Computed values

Compound; Space group; System; Method; Remark; Result; experimental value
ordered ZnS₀.₂₅Te₀.₇₅; I4̄2m; -; DFT (r2SCAN); -; ε(0) 10.4; -
Ru2AgCu3; Amm2; -; PET-OMat-S (machine-learned potential); without LO-TO splitting; highest-frequency Γ mode without LO–TO splitting 223 1/cm; -
ZnTe; -; under biaxial strain of +2.25% in the (111) plane; PET-OMAD-S (machine-learned potential); -; volume 28.9 A^3/atom; unstrained ZnTe (F-43m): volume 28.22 Å³/atom (diffraction)
PtAu₂Zn; P4mm; -; hybrid DFT (HSE06); -; "DOS near E_F (about ±0.2 eV) 0.245 states/eV per atom; average Fermi velocity 10.83 10⁵ m/s"; -
CrB-type YGe; Cmcm; -3.6% [100] uniaxial strain, lateral dimensions fixed; DFT-PBEsol; without LO-TO splitting; highest-frequency Γ mode without LO–TO splitting 225 1/cm; -
MgHgSiGeAs4; I-4; -; DFT-PBEsol; -; bulk modulus B 62 GPa; -
Mg₂MnHgTe₄; P3m1; at the lattice parameters of Mg₂CdHgTe₄; SevenNet-0+D3(BJ) (machine-learned potential); -; lowest zone-center optical phonon frequency (negative if imaginary) 17.92 1/cm; -
CdNiC₂O₆; R3̄; under biaxial strain of -2% in the (0001) plane; sX-LDA; -; net spin moment 0.20 μ_B/atom; -
AgCu; P4/nmm; -; optB86b-vdW; -; volume 14.4 A^3/atom; -
Mg₅ZnO₆; P3̄m1; 5 GPa; PET-MAD-S 1.6+D3(BJ) (machine-learned potential); -; volume 9.0 A^3/atom; -
CuAl; Pm3̄m; -; DFT (r2SCAN); without LO-TO splitting; highest-frequency Γ mode without LO–TO splitting 262 1/cm; -
YLu₂F₃Br₆; C2/m; -; r2SCAN+D3(BJ); -; "average distance between Y and its 2 nearest neighbours 2.154 Å; average distance between Lu and its 2 nearest neighbours 2.117 Å"; -